1. FeGaO3 (P63/mmc): optB86b-vdW (remark: not the ground state) max. atomic spin moment ms 4.062 μB; vs measured: FeGaO3 (Pna21): ordered moment = 4.5 μB (for Fe, Fe2 site)
2. delta-TiN, ε_biax = +1% in the (111) plane: GFN1-xTB (tight binding) cell volume per atom 9.3 Å³ per atom; vs measured: unstrained TiN (Fm-3m): volume = 9.51 Å³/atom (diffraction)